Formula  Space group  Case  expt.  Theory  Remark  Result
AlB₂(112̄0) surface  P6/mmm  7.5 Å slab  -  rev-vdW-DF2  -  density of states within about 0.2 eV of the Fermi level 0.176 states/eV per atom
HfTiSi4  F222  (110) surface, 4.3 Å film  -  DFT (PBE)  doubtful: the average over energy may be far from the value at the Fermi level itself, and can even change the other way  density of states within about 0.2 eV of the Fermi level 0.477 states/eV per atom
orthorhombic PtSi(001) surface  Pnma  14.9 Å slab  -  RPBE  -  density of states within about 0.2 eV of the Fermi level 0.354 states/eV per atom
rock-salt ZrN  Fm-3m  (001) surface, 6.9 Å film  -  DFT (PBE)  -  density of states within about 0.2 eV of the Fermi level 0.328 states/eV per atom
LaPt2GeSi  -  (010) film, about 11 Å thick ({100} on the underlying tetragonal axes)  -  r²SCAN+SOC  -  density of states within about 0.2 eV of the Fermi level 0.403 states/eV per atom
PtTe₂  -  film, in (101̄0) orientation,, approximately 10 Å thick  -  DFT (PBEsol)  -  density of states within about 0.2 eV of the Fermi level 0.483 states/eV per atom
ZrTiN2  Pmmn  (100) surface, 9.3 Å film  -  DFT (PBE)  -  density of states within about 0.2 eV of the Fermi level 0.444 states/eV per atom
C₃Mo₂W(010) surface  Cm  8.7 Å slab  -  DFT (r2SCAN)  -  density of states within about 0.2 eV of the Fermi level 0.391 states/eV per atom
AlB₂N₂P  Imm2  -  -  DFT (r2SCAN)  -  density of states within about 0.2 eV of the Fermi level 0.091 states/eV per atom
Co₂Fe₃Pt(100) surface  P2/m  6.3 Å slab  -  DFT (PBEsol)  -  density of states within about 0.2 eV of the Fermi level 0.715 states/eV per atom; spin polarisation near the Fermi level -60.27 %; largest spin moment on one atom 2.893 μB
tetragonal WSi2  I4/mmm  (001) surface, 15.7 Å film  -  AM05  -  density of states within about 0.2 eV of the Fermi level 0.358 states/eV per atom
CSiTi₂(100) surface  Imm2  5.9 Å slab  -  DFT-LDA  -  density of states within about 0.2 eV of the Fermi level 0.956 states/eV per atom
VN  -  (11-20) film, about 8 Å thick, with W for the outermost V  -  DFT (PBE)  doubtful  density of states within about 0.2 eV of the Fermi level 0.443 states/eV per atom
2H-S₂Ta  -  2D sheet, 4 ML  -  WC  -  density of states within about 0.2 eV of the Fermi level 0.738 states/eV per atom
Ag₃Sb(100) surface  Pmmn  12.0 Å slab  -  PBE+D3(BJ)  -  density of states within about 0.2 eV of the Fermi level 0.272 states/eV per atom
MnP  -  film, in (100) orientation,, ~8 Å thick, outermost P replaced by As  -  DFT (PBE)  -  density of states within about 0.2 eV of the Fermi level 0.703 states/eV per atom; spin polarisation near the Fermi level -13.28 %; largest spin moment on one atom 2.709 μB
InGaBi2  R-3m  (11-20) surface, 8.5 Å film  -  PW91  doubtful  density of states within about 0.2 eV of the Fermi level 0.543 states/eV per atom
cubic NSc(001) surface  -  8.9 Å slab  -  DFT-LDA  -  density of states within about 0.2 eV of the Fermi level 0.018 states/eV per atom
Cu₂Th(101̄1) surface  P6/mmm  10.1 Å slab  -  r²SCAN+SOC  -  density of states within about 0.2 eV of the Fermi level 0.795 states/eV per atom
layered LiMoO2  R-3m  (11-20) surface, 4.1 Å film  -  DFT (PBEsol)  -  density of states within about 0.2 eV of the Fermi level 0.493 states/eV per atom
Au  -  film, in (110) orientation,, ~9 Å thick, outermost Au replaced by Ag  -  DFT-LDA  -  density of states within about 0.2 eV of the Fermi level 0.326 states/eV per atom
Ge₂Mo(100) surface  Pnma  12.6 Å slab  -  optB86b-vdW  -  density of states within about 0.2 eV of the Fermi level 0.485 states/eV per atom
S₂V  P3̄m1  2D sheet, 1L  -  PBE+D3(BJ)  -  density of states within about 0.2 eV of the Fermi level 0.782 states/eV per atom
fcc Co  -  -  Co (cubic close-packed (fcc), nanocrystalline, Fm-3m): ordered moment = 1.8 μB (film, 21.6 nm, for Co, 300 K, SQUID magnetometry)  DFT-LDA  -  density of states within about 0.2 eV of the Fermi level 1.174 states/eV per atom; mean Fermi velocity 3.763 10⁵ m/s; spin polarisation near the Fermi level -73.89 %; largest spin moment on one atom 1.691 μB
bcc K  -  -  -  DFT-LDA  -  density of states within about 0.2 eV of the Fermi level 0.663 states/eV per atom; mean Fermi velocity 8.673 10⁵ m/s
Ni₂Pd₃PtSi₃  Amm2  -  -  WC  -  density of states within about 0.2 eV of the Fermi level 0.216 states/eV per atom
NiSi  -  film, in (100) orientation,, ~8 Å thick, outermost Si replaced by Al  -  DFT (PBE)  -  density of states within about 0.2 eV of the Fermi level 0.546 states/eV per atom
NbW  Cmmm  -  -  DFT (PBE)  -  density of states within about 0.2 eV of the Fermi level 0.567 states/eV per atom; mean Fermi velocity 8.188 10⁵ m/s
YGa2  P6/mmm  (11-20) surface, 6.3 Å film  -  DFT (PBEsol)  -  density of states within about 0.2 eV of the Fermi level 0.824 states/eV per atom
Co₂IrPt(100) surface  I4̄m2  3.7 Å slab  -  DFT (PBE)  -  density of states within about 0.2 eV of the Fermi level 1.543 states/eV per atom; spin polarisation near the Fermi level -44.77 %; largest spin moment on one atom 2.025 μB
SrCaPBr  -  (110) film, about 9 Å thick (on the ordered crystal's own axes), with Zn for the outermost Ca  -  revPBE  -  density of states within about 0.2 eV of the Fermi level 0.516 states/eV per atom
NbN  -  (11-20) film, about 9 Å thick, with Sc for the outermost Nb  -  DFT (PBEsol)  -  density of states within about 0.2 eV of the Fermi level 0.393 states/eV per atom